Computed values

Within SevenNet-l3i5 (machine-learned potential), Ga2Ge2O7 (C2/c) (remark: without LO-TO splitting) is found to have a highest Γ-point phonon frequency of 867 cm^-1.
As measured, bulk PdMn (P4/mmm) has a band gap of 0 eV (metallic, no gap). The (1 1 0) surface plane of B2 PdMn (No. 221) (17.4 Å thin film) was studied in LDA (remark: not the ground state), where its calculated Eg equals 0.0 eV.
The (110) surface of L10 NiPt (P4/mmm) (5.7 Å film) was studied in WC, where its density of states N(E) averaged over approximately EF ± 0.2 eV equals 1.698 states/eV per atom, its spin polarization P close to the Fermi level equals -44.20 % and its largest on-site spin moment equals 0.836 Bohr magnetons.
Within PBEsol, a neutral sulfur-on-silver antisite in orthorhombic AgCuS (copper silver sulfide) (No. 63) (24 atoms per supercell) (remark: doubtful) is found to have a total spin magnetic moment of the cell of 0.014 Bohr magnetons and a largest on-site spin moment of 0.002 Bohr magnetons.
A neutral antimony-on-indium antisite in trigonal AuInSb2 (No. 156) (36 atoms per supercell) was studied in PBEsol, where its average nearest-neighbor outward relaxation at the defect site equals 0.043 Å and its displacement d_max of the most displaced host atom equals 0.113 Å.
Within PBE, GaScAlBN4 (Aem2) is found to have a cell volume per atom of 10 Å^3/atom.
Within r2SCAN, a neutral vacancy on the hydrogen sublattice (site 1 of 2) in orthorhombic LiHS (lithium bisulfide) (No. 26) (24 atoms per supercell) (remark: doubtful) is found to have a calculated electronic gap between occupied and empty levels of 0.671 eV.
Within PET-OMat-S+D3(BJ) (machine-learned potential), monoclinic ordered Hf0.5Zr0.5S2 (No. 12) is found to have a cell volume per atom of 22 Å^3/atom.
Measurements on undoped Rb2SnCl6 (Fm-3m) find an optical gap of 4.42 eV (powder, diffuse reflectance). Within rSCAN, a neutral vacancy on the tin sublattice in vacancy-ordered double perovskite rubidium hexachlorostannate(IV) (36 atoms per supercell) (remark: doubtful: the run may have ended in a false, metastable or unconverged electronic or spin state) is found to have a calculated largest energy gap near the Fermi level of 1.461 eV and a calculated electronic gap between occupied and empty levels of 1.461 eV.
Within rev-vdW-DF2, ZrMoTe4 (P-6m2) is found to have a lattice constant a of 3.713 Å and a unit-cell edge length c of 13.97 Å.
Experimentally, SiO2 (phase not stated) has an electron affinity of 0.9 eV. Within HSE06@PBE, the (0001) surface plane of low quartz (silicon(IV) oxide) (5.4 Å thin film) is found to have an E_vac − E_CBM of 4.2 eV.
Within LDA, a neutral vacancy on the germanium sublattice (next to 1 Ge and 3 Si) in trigonal ordered Si0.5Ge0.5 (No. 164) (32-atom supercell at -1.2% (0001) epitaxial strain) (remark: doubtful) is found to have a total spin magnetic moment of the cell of 0.000 Bohr magnetons.
A bismuth substitutional on germanium (2-fold site) in orthorhombic ordered Sn0.5Si1.5GeC (No. 25) (+3% biaxial strain in the (001) plane (indexed on the ordered cell), 25% Bi doping) was studied in LDA, where its density of states N(E) averaged over approximately EF ± 0.4 eV equals 0.216 states/eV per atom.
Within r2SCAN+D3(BJ), cubic Cd8Au5 (No. 217) (remark: doubtful) is found to have a density of states N(E) averaged over approximately EF ± 0.4 eV of 0.201 states/eV per atom.
The (100) surface of Si3GeSn2 (I-4m2) (8.3 Å film, hydrogen-capped) was studied in LDA, where its calculated direct band gap equals 0.856 eV.
Experiment gives Ta3Sb (Pm-3n) a volume of 18.24 Å³/atom (diffraction). Within r2SCAN, A15 Ta3Sb is found to have a cell volume per atom of 18 Å^3/atom.